| Compound | Space group | System | experimental value | Theory | Result |
|---|---|---|---|---|---|
| BaHfP2O8 | P-3m1 | - | - | r²SCAN | unit-cell parameter a 5.263 Å; c 7.516 Å; mass per unit volume 4.658 g/cc; ⟨dNN⟩ 1.689 Å |
| ScCo3B2 | P6/mmm | - | a = 4.864 Å (298 K) | r²SCAN | unit-cell parameter a 4.868 Å; c 2.929 Å; mass per unit volume 6.722 g/cc; ⟨dNN⟩ 2.160 Å; avg. distance from Co to its 4 NNs 2.030 Å |
| GaBNAs | P6̄m2 | +0.5% biaxial strain in the (0001) plane | - | r2SCAN+D3(BJ) | unit-cell parameter a 3.292 Å; c 6.908 Å; mass per unit volume 4.340 g/cc; ⟨dNN⟩ 1.901 Å; min. B–1NN distance 1.901 Å; distance from boron to the furthest atom in its first coordination sphere 1.901 Å |
| AuBa₂O₂I | R3̄m | - | - | r²SCAN | unit-cell parameter a 4.381 Å; c 31.24 Å; mass per unit volume 6.049 g/cc; ⟨dNN⟩ 2.474 Å; avg. distance from Ba to its 3 NNs 2.592 Å |
| Ag₂BaSi₂ | I4/mmm | - | - | r²SCAN | unit-cell parameter a 4.572 Å; c 10.42 Å; mass per unit volume 6.241 g/cc; ⟨dNN⟩ 2.711 Å |
| CdBeGeS₃O | P1 | +2% biaxial strain in the (010) plane | - | r²SCAN | unit-cell parameter a 5.354 Å; unit-cell parameter b 5.449 Å; c 5.896 Å; mass per unit volume 3.784 g/cc; ⟨dNN⟩ 1.962 Å; min. Be–1NN distance 1.581 Å |
| HgSrBaP₂ | Cmc2₁ | - | - | r²SCAN | unit-cell parameter a 4.421 Å; unit-cell parameter b 17.25 Å; c 7.493 Å; mass per unit volume 5.665 g/cc; ⟨dNN⟩ 2.856 Å |
| Hg₂Cd₂MgS₅ | Imm2 | - | - | r²SCAN | unit-cell parameter a 4.147 Å; unit-cell parameter b 4.149 Å; c 29.13 Å; mass per unit volume 5.370 g/cc; ⟨dNN⟩ 2.523 Å |
| ordered PbS₀.₂₅Te₀.₇₅ | C2/m | -1.5% uniaxial strain along [010] | - | r²SCAN | unit-cell parameter a 15.11 Å; unit-cell parameter b 4.454 Å; c 7.841 Å; mass per unit volume 7.958 g/cc; ⟨dNN⟩ 3.119 Å; min. Pb–1NN distance 3.039 Å |
| β-cuprous mercuric iodide | I4̄2m | +3% uniaxial strain along [001] | unstrained Cu2HgI4 (I-42m): a = 6.092, c = 12.243 Å (diffraction); unstrained Cu2HgI4 (tetragonal (red), I-42m): density = 6.116 g/cm³ | HSE06 | unit-cell parameter a 6.117 Å; c 12.99 Å; mass per unit volume 5.704 g/cc; ⟨dNN⟩ 2.674 Å; min. I–1NN distance 2.646 Å; distance from iodine to the furthest atom in its first coordination sphere 2.841 Å |
| TaHfScO₆ | P4₂nm | - | - | r²SCAN | unit-cell parameter a 4.789 Å; c 9.481 Å; mass per unit volume 7.643 g/cc; ⟨dNN⟩ 2.013 Å |
| ordered BCl₁.₅I₁.₅ | Pm | at 1.5 GPa | - | HSE06+D3 | unit-cell parameter a 6.337 Å; unit-cell parameter b 6.729 Å; c 6.491 Å; mass per unit volume 3.464 g/cc; ⟨dNN⟩ 1.869 Å; min. Cl–1NN distance 1.722 Å |